ZnHgSSe (P3m1, no. 156); Stillinger-Weber (force field); average volume per atom: 24.0 Å^3/atom
MnAl (P4/mmm, no. 123), +1.5% [110] uniaxial strain; GGA-PBEsol; average volume per atom: 12.8 Å^3/atom
SeF<sub>6</sub> (Im-3m, no. 229), under an applied pressure of 6 GPa; HSE06+D3; average volume per atom: 12.7 Å^3/atom
FeCo<sub>4</sub>Pt<sub>6</sub>Rh (Pmm2, no. 25); SevenNet-l3i5 (machine-learned potential); average volume per atom: 13.7 Å^3/atom
LaCoZn<sub>3</sub> (Pm-3m, no. 221), under an applied pressure of 15 GPa; GGA-PBEsol; average volume per atom: 16.6 Å^3/atom
La<sub>5</sub>Ag<sub>4</sub>Zn (P4/mmm, no. 123); GGA-PBEsol; average volume per atom: 26.1 Å^3/atom
Zr<sub>2</sub>N<sub>2</sub>Te (Immm, no. 71), biaxially strained by +3% in the (001) plane; DFT-LDA; average volume per atom: 19.3 Å^3/atom
Pb<sub>2</sub>BiTaO<sub>6</sub> (P4/mmm, no. 123), under an applied pressure of 2 GPa; GGA-PBEsol; average volume per atom: 14.8 Å^3/atom
PdSe (Fm-3m); r²SCAN+rVV10; average volume per atom: 17.9 Å^3/atom [experimental value: PdSe (P42/mbc): volume = 19.50 Å³/atom (153 K, diffraction)]
In<sub>3</sub>AlNSb<sub>3</sub> (P3m1, no. 156); GGA-PBEsol; average volume per atom: 28.0 Å^3/atom
SrMnAl<sub>6</sub> (P4/mmm, no. 123); GGA-PBEsol; average volume per atom: 19.5 Å^3/atom
BaAgBi (P63/mmc), +1.5% biaxial strain in the (11-20) plane; MACE-MPA-0 (machine-learned potential); average volume per atom: 34.4 Å^3/atom [experimental value: unstrained BaAgBi (P63/mmc): volume = 32.17 Å³/atom (293 K, diffraction)]
XeBr<sub>2</sub> (I4/mmm, no. 139); r²SCAN+D4; average volume per atom: 47.7 Å^3/atom
MgCd<sub>2</sub>Hg<sub>2</sub>Te<sub>5</sub> (C2/m, no. 12), under an applied pressure of 4 GPa; SevenNet-l3i5 (machine-learned potential); average volume per atom: 26.8 Å^3/atom
Sr<sub>3</sub>Cr<sub>2</sub>S<sub>8</sub> (R-3m, no. 166); r²SCAN; average volume per atom: 23.8 Å^3/atom
Ba<sub>4</sub>PbO<sub>5</sub> (I4/m, no. 87); GGA-PBEsol; average volume per atom: 20.0 Å^3/atom
Pd3PtCu4 (P4/mmm), P4/mmm order with 50% unlike pairs; r²SCAN+SOC; average volume per atom: 13.2 Å^3/atom
chalcopyrite CdSnAs<sub>2</sub>, +1% [100] uniaxial strain; GGA-PBEsol; average volume per atom: 28.1 Å^3/atom
C13H16Ru (P-1), at 4 GPa; r²SCAN+D3(BJ); average volume per atom: 7.0 Å^3/atom [experimental value: C13H16Ru (P-1) at ambient pressure: volume = 8.54 Å³/atom (100 K, diffraction)]
HfSTe (Aem2); rev-vdW-DF2; average volume per atom: 26.6 Å^3/atom
PdF2-type NiF<sub>2</sub> (Pa-3, no. 205); r²SCAN; average volume per atom: 10.0 Å^3/atom [experimental value: NiF2 (P42/mnm): volume = 11.12 Å³/atom (diffraction)]
L12 Pt<sub>3</sub>In, -1.6% [110] uniaxial strain; PET-OMAD-S (machine-learned potential); average volume per atom: 15.8 Å^3/atom [experimental value: unstrained Pt3In (Pm-3m): volume = 15.86 Å³/atom (diffraction)]
Ba<sub>2</sub>OsAs<sub>2</sub> (I4/mmm, no. 139); MACE-MPA-0 (machine-learned potential); average volume per atom: 33.2 Å^3/atom
C<sub>18</sub>H<sub>16</sub>N<sub>2</sub>O<sub>4</sub> (P-1, no. 2), under an applied pressure of 4.5 GPa; r²SCAN+D3(BJ); average volume per atom: 7.7 Å^3/atom [experimental value: C18H16N2O4 (P-1) at ambient pressure: volume = 9.92 Å³/atom (293 K, diffraction)]
BaAs<sub>3</sub> (C2/m, no. 12); r²SCAN; average volume per atom: 28.0 Å^3/atom
HfZrV<sub>4</sub>Mo<sub>2</sub>C<sub>6</sub> (Pm, no. 6); r²SCAN; average volume per atom: 11.3 Å^3/atom
Co2Pt2Ni3Al7 (P4/mmm); HSE; average volume per atom: 12.3 Å^3/atom
CdInAlSe<sub>4</sub> (I-4, no. 82); HSE; average volume per atom: 28.2 Å^3/atom
Sc<sub>5</sub>FeAg<sub>4</sub> (P4/mmm, no. 123); PET-OMat-S (machine-learned potential); average volume per atom: 19.2 Å^3/atom
In<sub>3</sub>Bi<sub>3</sub>Se<sub>7</sub>S (R3m, no. 160); r²SCAN; average volume per atom: 30.1 Å^3/atom
filled skutterudite LaOs<sub>4</sub>As<sub>12</sub>; GGA-PBEsol; average volume per atom: 18.3 Å^3/atom
YRu<sub>3</sub>AlSn (P-6m2, no. 187); GGA-PBEsol; average volume per atom: 17.9 Å^3/atom